When ordered InP0.5As0.5 (space group P3m1, No. 156) is calculated with HSE03, the theoretical width of the largest electronic gap close to EF is 0.733 eV and the theoretical highest occupied to lowest unoccupied eigenvalue gap is 0.733 eV.
When the Se_O defect (site 2 of 3) in UCd2O5 (space group C2/c, No. 15) (1 in 20) is calculated with DSH, the theoretical width of the largest electronic gap close to EF is 3.842 eV and the theoretical highest occupied to lowest unoccupied eigenvalue gap is 3.842 eV.
When the Al_Cu defect (site 1 of 2) in kesterite CZTSe (space group I-4, No. 82) (1 in 8) is calculated with r²SCAN+D3(BJ), the theoretical width of the largest electronic gap close to EF is 0.406 eV and the theoretical highest occupied to lowest unoccupied eigenvalue gap is 0.000 eV. As measured, undoped Cu2ZnSnSe4 (I-4) has a band gap of 1.0 eV (direct).
We ran HSE06 on the Fe_Zn defect in wurtzite zinc telluride (25% Fe) (remark: doubtful: the run may have ended in a false, metastable or unconverged electronic or spin state) and found that its theoretical width of the largest electronic gap close to EF is 0.312 eV, its theoretical highest occupied to lowest unoccupied eigenvalue gap is 0.000 eV and its net μ_spin per cell is 3.998 Bohr magnetons. Experimentally, ZnTe (P63mc) has a band gap of 2.3 eV (nanostructure, micro-photoluminescence of single nanowires at room temperature).